First-principles data

Q: What does DFT (PBEsol) give for InTiF4 (P-43m)?
A: The mean atomic volume is 22.0 Å3/atom.

Experiment gives unstrained Na2CO3 (C2/m) a volume of 11.39 Å³/atom (110 K, diffraction).
Task: estimate the PBE+D3 result for monoclinic soda ash (under uniaxial strain of +3% in the [001] direction).
Answer: mean atomic volume 11.8 Å3/atom

Task: estimate the DFT (PBEsol) result for orthorhombic Ge₄Si (#74) (+3% (001) biaxial strain).
Answer: mean atomic volume 22.9 Å3/atom

Q: What does GFN1-xTB (tight binding) give for orthorhombic B₄N₃P (#25)?
A: The mean atomic volume is 10.3 Å3/atom.

In the lab, InAs (F-43m) shows a volume of 27.79 Å³/atom (diffraction).
Task: estimate the DFT (PBE) result for WZ indium(III) arsenide.
Answer: mean atomic volume 29.8 Å3/atom

Experiment gives BaZnF4 (Cmc21) a volume of 14.79 Å³/atom (10 K, diffraction).
Q: What does MACE-MPA-0 (machine-learned potential) give for orthorhombic BaZnF₄ (barium zinc fluoride) (#36)?
A: The mean atomic volume is 16.0 Å3/atom.

Q: What does PET-OMat-S (machine-learned potential) give for trigonal WNbTaC₃ (#156)?
A: The mean atomic volume is 11.0 Å3/atom.

Task: estimate the DFT-LDA result for monoclinic AlGa₂InP₄ (#8).
Answer: mean atomic volume 21.2 Å3/atom

Task: estimate the DFT (PBEsol) result for zinc-blende SiGe (#216).
Answer: mean atomic volume 21.2 Å3/atom

Q: What does DFT (PBE) give for BaSnO2 (R3m) (remark: doubtful)?
A: The mean atomic volume is 21.9 Å3/atom.

Task: estimate the PET-OMat-S+D3(BJ) (machine-learned potential) result for orthorhombic Al₂GaSc₃N₆ (#38).
Answer: mean atomic volume 11.8 Å3/atom

Task: estimate the MACE-MPA-0 (machine-learned potential) result for Cd4STe2Se (Pmm2).
Answer: mean atomic volume 32.2 Å3/atom

Q: What does MACE-MPA-0 (machine-learned potential) give for Na3TaO8 (I-42m) (remark: doubtful: it relaxed to a cell whose proportions differ from the given one's by over 8%)?
A: The mean atomic volume is 13.4 Å3/atom.

Q: What does PET-OMat-S (machine-learned potential) give for rhombohedral Bi₄Pt₄Hf₂SrBa (#160)?
A: The mean atomic volume is 27.5 Å3/atom.

In experiments on MnNi (P4/mmm), the volume is 11.89 Å³/atom (diffraction).
Q: What does MACE-MPA-0 (machine-learned potential) give for hexagonal MnNi (#187)?
A: The mean atomic volume is 11.0 Å3/atom.

Q: What does PET-OMAD-S (machine-learned potential) give for monoclinic SnPdCu₂ (#11) (+0.5% (001) biaxial strain)?
A: The mean atomic volume is 14.5 Å3/atom.

Q: What does PET-OMAD-S (machine-learned potential) give for NaTlSb2S4 (C2/m)?
A: The mean atomic volume is 23.9 Å3/atom.

Q: What does DFT (PBE) give for monoclinic Cu₃Ni₂ (#12) (-1% (001) biaxial strain)?
A: The mean atomic volume is 11.4 Å3/atom.

Task: estimate the PBE+D3 result for SnNCl (P3m1) (-3% uniaxial strain along [1-100]).
Answer: mean atomic volume 18.7 Å3/atom

Q: What does MACE-MPA-0 (machine-learned potential) give for tetragonal Si₅C₄Ge (#119) (under uniaxial strain of +1% in the [001] direction)?
A: The mean atomic volume is 12.2 Å3/atom.

Task: estimate the MACE-MPA-0 (machine-learned potential) result for Ba2SrTi3O9 (Pmm2).
Answer: mean atomic volume 13.0 Å3/atom

In experiments on AgInO2 (R-3m), the volume is 14.63 Å³/atom (diffraction).
Task: estimate the LAK result for 3R-silver indium oxide.
Answer: mean atomic volume 15.4 Å3/atom

Task: estimate the Stillinger-Weber (force field) result for cubic HgCd₃Te₄ (#215) (+1% (001) biaxial strain).
Answer: mean atomic volume 34.2 Å3/atom

As measured, unstrained AgBiSe2 (R-3m) has a volume of 24.77 Å³/atom (diffraction).
Task: estimate the DFT (PBE) result for rhombohedral AgBiSe2 (R-3m) (+1.2% biaxial strain in the (11-20) plane).
Answer: mean atomic volume 25.6 Å3/atom

Q: What does DFT (PBE) give for rhombohedral LiBS₂ (lithium metathioborate) (#160) (P = 8 GPa)?
A: The mean atomic volume is 13.8 Å3/atom.

Experiment gives BiRbCs2F6 (Fm-3m) a volume of 22.96 Å³/atom (diffraction).
Q: What does PET-OMat-S (machine-learned potential) give for cubic BiRbCs₂F₆ (#225)?
A: The mean atomic volume is 24.8 Å3/atom.

Experimentally, Pd (Fm-3m) has a volume of 14.75 Å³/atom (diffraction).
Q: What does PET-OMat-S (machine-learned potential) give for cubic Pd (palladium) (#227)?
A: The mean atomic volume is 16.2 Å3/atom.

Q: What does PET-OMat-S (machine-learned potential) give for rhombohedral Li₂GeTeO₆ (#146)?
A: The mean atomic volume is 9.8 Å3/atom.

Q: What does DFT (PBEsol) give for monoclinic Sn₄S₅SeTe₂ (#8) (+1.5% (010) biaxial strain)?
A: The mean atomic volume is 26.3 Å3/atom.

Q: What does DFT (PBEsol) give for TiNb2MoN4 (P3m1) (+1% biaxial strain in the (11-20) plane)?
A: The mean atomic volume is 10.3 Å3/atom.

Task: estimate the PET-MAD-S 1.6 (machine-learned potential) result for trigonal AlSbO₄ (aluminum antimonate) (#152) (P = 3 GPa).
Answer: mean atomic volume 14.0 Å3/atom

Q: What does DFT-LDA give for tetragonal GeSc₂Se₂Te₂ (#119) (+1.6% (001) biaxial strain)?
A: The mean atomic volume is 25.7 Å3/atom.